First-principles data

| Compound | Space group | System | expt. | Method | Remark | Result |
|---|---|---|---|---|---|---|
| Nb₃AsP₂ | Cm | - | - | LAK | doubtful: the average over energy may be far from the value at the Fermi level itself, and can even change the other way | average DOS within approximately ±0.4 eV of the Fermi level 0.235 states/eV per atom |
| cubic ZrN | - | - | volume 11.99 Å³/atom (diffraction) | DFT (PBEsol) | - | volume per atom 11.7 Å³ per atom |
| Ti₄PdPt₃Sn₄ | P4̄3m | lattice fixed to that of Ti₄PdPt₃Ge₄ | - | DFT (PBEsol) | - | mean nearest-neighbor separation 2.546 Å; mean distance between the tin site and the 4 closest atoms 2.559 Å |
| FeCoPdNi | Pmmm | - | - | DFT (PBE) | - | lowest optical phonon frequency at Γ (imaginary shown as negative) 137.2 cm^-1 |
| CrFe₂BAs | Cmcm | - | - | DFT (PBE) | - | magnetic moment 1.16 μ_B/atom |
| LaHfNO2 | Pmma | - | - | DFT (PBEsol) | without LO-TO splitting | highest Γ-point phonon frequency 898 cm^-1 |
| SnGe9 | R3m | -1.2% uniaxial strain along [1-100] | - | DFT (PBEsol) | - | volume per atom 23.9 Å³ per atom |
| MgMnZnN₃ | Cc | -1.2% (100) biaxial strain | - | DFT (PBE) | - | average DOS within approximately ±0.4 eV of the Fermi level 0.228 states/eV per atom; degree of spin polarisation around E_F 10.62 %; max. atomic spin moment m_s 1.484 μ_B; strain energy 2.913 meV/atom; average in-plane stress (tensile positive) -2.910 GPa |
| LaBiAl₂O₆ | P4/mmm | - | - | PW91 | - | calculated E_g^dir 3.132 eV |
| ScLuAl₂O₆ | P2₁/c | - | - | r2SCAN meta-GGA | - | formation energy -3.40 eV per atom |
| B2 NbRu | Pm-3m | - | - | DFT (PBE) | without LO-TO splitting | highest Γ-point phonon frequency 122 cm^-1 |
| SrNbO₂S | P4/mmm | - | - | MACE-MPA-0 (machine-learned potential) | without LO-TO splitting | highest Γ-point phonon frequency 419 cm^-1 |